OFR2 run on Ga₆NP₄As (P3m1) finished: ΔHf = -0.3 eV per atom
PBEsol run on LaY₅Sc₂O₁₂ (P1) finished: mean atomic volume = 14 A^3/atom
HSE06 run on Ag₂HgGeS₃Se (Cm) (remark: without LO-TO splitting) finished: top zone-centre optical mode = 374 cm⁻¹
SevenNet-0+D3(BJ) (machine-learned potential) run on CsLaS₂ (R-3m), cell parameters taken from CsErS₂ finished: lowest optical phonon frequency at Γ (imaginary shown as negative) = 69.63 cm⁻¹
PBEsol run on BaAl₂Te₄ (I422) finished: ΔHf = -0.9 eV per atom
rMS-RPBEl run on LaYSn₂ (P4/mmm) finished: mean atomic volume = 29 A^3/atom
SCAN+rVV10 run on BaPtAu₄ (Cmmm), external pressure of 1 GPa finished: mean atomic volume = 21 A^3/atom
PBEsol run on ordered Nb₀.₅Ta₀.₅WSi (Fmm2) (remark: without LO-TO splitting) finished: top zone-centre optical mode = 466 cm⁻¹
r2SCAN run on LaY3Sb2Se2 (Pm) finished: mean density of states in a window of roughly ±0.4 eV centred on EF = 0.395 states/eV per atom, frequency of the highest optical mode at Γ in the computed cell = 184.2 cm⁻¹, mixing energy relative to La₂SbSe and Y₂SbSe in the R-3m structure = 9.897 meV per atom
HSE06 run on cubic double perovskite Ba₂ZnWO₆, +1.2% (110) biaxial strain finished: ρ = 7.572 g/cm^3, mean NN distance = 2.130 angstrom, minimum distance from O to its nearest neighbors = 1.922 angstrom, maximum first-shell O–neighbour separation r_max = 2.186 angstrom, εzz (z normal to the (110) plane) = -0.849 %
EAM (force field) run on Ag₂Au (I4/mmm) (remark: without LO-TO splitting) finished: top zone-centre optical mode = 149 cm⁻¹
HSE06 run on ZrSnTe (P4/nmm) (remark: doubtful) finished: mean density of states in a window of roughly ±0.2 eV centred on EF = 0.145 states/eV per atom
r2SCAN run on Hf₄ZnInN₂ (P-6m2) finished: ΔHf = -1.1 eV per atom
BLYP run on MgIr2Ga (P4/mmm) finished: mean density of states in a window of roughly ±0.2 eV centred on EF = 0.256 states/eV per atom
evGW@r²SCAN run on ordered Ga₀.₅Al₁.₅NP (Pm) finished: calculated direct band gap = 2.291 eV
PBEsol run on BaPtWO₆ (P312) finished: elastic constant C13 = 65.71 GPa, elastic constant C33 = 102.4 GPa, elastic constant C44 = 33.22 GPa, Poisson's ratio νH in the Hill approximation = 0.345, polycrystalline longitudinal elastic wave velocity vl = 4.366 km/s, polycrystalline transverse sound velocity = 2.121 km/s
AM05 run on Mg₂CuAlSe₄ (I-42m), (100) in-plane biaxial strain of +3%, no out-of-plane cell relaxation finished: calculated direct band gap = 1.180 eV
MACE-MPA-0 (machine-learned potential) run on ordered Mg₀.₅Cd₀.₅SiS₃ (R3) finished: bulk modulus B = 71 GPa
r2SCAN run on Ta3Au2 (I4/mmm) finished: lowest optical phonon frequency at Γ (imaginary shown as negative) = 92.23 cm⁻¹
optPBE-vdW run on AgHg₂BSe₄ (I-4), (001) in-plane biaxial strain of +1.6%, no out-of-plane cell relaxation finished: lowest optical phonon frequency at Γ (imaginary shown as negative) = 14.39 cm⁻¹
r²SCAN+rVV10 run on D019 WIr₃ finished: calculated energy band gap = 0.0 eV
r²SCAN+SOC run on YCuP (P-62m), cell parameters taken from YRuP finished: mean density of states in a window of roughly ±0.2 eV centred on EF = 0.774 states/eV per atom
r²SCAN+D3(BJ)-ATM run on laitakarite (Bi4Se3) (R-3m) finished: mean atomic volume = 31 A^3/atom [experimental value: volume 30.08 Å³/atom (diffraction)]
PET-OMat-S (machine-learned potential) run on CuAu-I-type MnPd, +1% [001] uniaxial strain (remark: doubtful: it relaxed to a cell whose proportions differ from the given one's by over 8%) finished: mean atomic volume = 15 A^3/atom [experimental value: unstrained MnPd (P4/mmm): volume 14.84 Å³/atom (diffraction)]